Calculated properties

| crystal | space group | case | theory | remark | result | measured |
|---|---|---|---|---|---|---|
| CaZnPN | P4/nmm | - | hybrid DFT (HSE06) | - | calculated band gap 0.00 eV | - |
| SrSnP2O8 | C2/m | - | DFT (PBEsol) | - | mean atomic volume 13.3 A^3/atom | SrSnP2O8 (C2/c): volume = 13.23 Å³/atom (293 K, diffraction) |
| KNaSbH | P3m1 | - | vdW-DF2 | - | c13 2.65 GPa; c33 25.02 GPa; c44 1.48 GPa; Poisson's ratio (Hill) 0.335; longitudinal wave speed cL in a polycrystal 2.841 km/s; transverse sound velocity vt of the polycrystalline aggregate 1.417 km/s | - |
| CaO3 | Aea2 | - | DFT (LDA) | - | bulk elastic modulus 91 GPa | - |
| TaNbAsP | Pmm2 | -3% isotropic strain within the (001) plane | DFT (PBEsol) | - | mean atomic volume 15.8 A^3/atom | - |
| YSi2Ge2 | P-3m1 | - | DFT (r2SCAN) | - | ρλ along the c-axis 14.81 10⁻¹⁶ Ω m² | - |
| LiHg2BSe4 | I-4 | - | DFT (r2SCAN) | without LO-TO splitting | top zone-centre optical mode 559 cm^-1 | - |
| AlNbO4 | I-4m2 | - | DFT (PBEsol) | - | θD from elastic constants 576.4 K | - |